{"formula": "Sr2Ca3Ni2", "sg": "C2/m", "xc": "DFT-HSE06", "cell volume per atom [Å³/atom]": 32.5}
{"formula": "CrNbN2", "sg": "Cm", "xc": "DFT-PBEsol", "cell volume per atom [Å³/atom]": 9.6}
{"formula": "zinc tin arsenide (ZnSnAs2)", "sg": "Amm2", "xc": "PET-OMAD-S (machine-learned potential)", "cell volume per atom [Å³/atom]": 25.1, "measured": "ZnSnAs2 (I-42d): volume = 25.04 Å³/atom (diffraction)"}
{"formula": "Ag4Cd2SiGeS8", "sg": "Pm", "case": "+2% biaxial strain in the (001) plane", "xc": "DFT-PBEsol", "cell volume per atom [Å³/atom]": 22.2}